## CaLaPd4Ga2, (11-20) film, about 9 Å thick, with Ba for the outermost Ca
PBEsol results
density of states N(E) averaged over approximately E_F ± 0.2 eV: 0.589 states/eV per atom

## CrRh [P4/mmm], (110) facet, 7.4-Å-thick slab
PBEsol results
remark: doubtful
density of states N(E) averaged over approximately E_F ± 0.2 eV: 1.476 states/eV per atom
spin polarisation of the electronic states near the Fermi level: 2.73 %
maximum local spin moment: 2.460 μB

## MgLaSn [P63/mmc], neutral Sn-on-Mg antisite, 36-atom cell, from the pure elements
HSE06 results
remark: doubtful: it includes the strain energy of another functional's geometry
formation enthalpy: 0.20 eV

## HfNi2Si3 [C2/m], neutral C interstitial (C_i), 48-atom cell, μ_i = μ_i(pure element)
HSE06 results
remark: doubtful: it includes the strain energy of another functional's geometry
formation enthalpy: 2.23 eV

## Hf5Co2Sb [Fmmm], Sc dopant on a Hf site (ScHf) (3-fold site), sublattice concentration 1/20
PBEsol results
remark: doubtful: it relaxed to a cell whose proportions differ from the given one's by over 8%
energy of substitution: -0.17 eV

## ZrPt2S2Se4 [Cm]
PET-MAD-S 1.6+D3(BJ) (machine-learned potential) results
bulk modulus B_0: 36 GPa

## Fe5Co7 [P3m1]
LDA results
density of states N(E) averaged over approximately E_F ± 0.4 eV: 1.615 states/eV per atom
spin polarisation of the electronic states near the Fermi level: -14.74 %
maximum local spin moment: 2.146 μB

## TaNb6C3N4 [Cm], F dopant on a N site (FN) (site 4 of 4), sublattice concentration 1/12
r2SCAN results
a: 7.736 angstrom
unit cell dimension b: 3.002 angstrom
unit cell dimension c: 13.51 angstrom
doped-site bond distance d_avg, averaged over the 6 nearest neighbours: 2.344 angstrom
per-atom volume change ΔV/V_0: 0.612 %

## Sn2Ge5C [Pm], neutral C interstitial (C_i), 32-atom cell, μ_i = μ_i(pure element)
PET-MAD-S 1.6 (machine-learned potential) results
formation enthalpy: 1.65 eV

## Pd7Ag6 [R-3m]
EAM (force field) results
C44: 18.57 GPa
Poisson's ratio (Hill): 0.395
aggregate compressional wave velocity V_P: 4.082 km s⁻¹
v_t (polycrystal): 1.704 km s⁻¹
Debye temperature from elastic wave velocities: 225.7 K

## NaAlH4 [I41/a], (101) surface, 13.5 Å film
r²SCAN+D3(BJ)-ATM results
calculated bandgap: 5.21 eV

## AgCu15Al4 [P4/mmm], Cd substituting for Al (site 1 of 2), 25% Cd
WC results
density of states N(E) averaged over approximately E_F ± 0.4 eV: 0.320 states/eV per atom

## NpOSe [P4/nmm]
PBEsol results
volume per atom: 16.7 Å^3/atom
experiment: volume 17.31 Å³/atom (100 K, diffraction)

## Fe2Co3Pt5 [P4/mmm], (110) surface, 7.6 Å film
r2SCAN results
work function: 4.99 eV

## Ge6SnSe8, 2D sheet
HISS results
E_vac − E_CBM: 4.66 eV

## Sc4RuAg [P4/mmm], Os dopant on a Ru site (OsRu), sublattice concentration 1/4
r2SCAN results
a: 3.247 angstrom
unit cell dimension c: 11.89 angstrom
doped-site bond distance d_avg, averaged over the 8 nearest neighbours: 2.750 angstrom
per-atom volume change ΔV/V_0: 0.200 %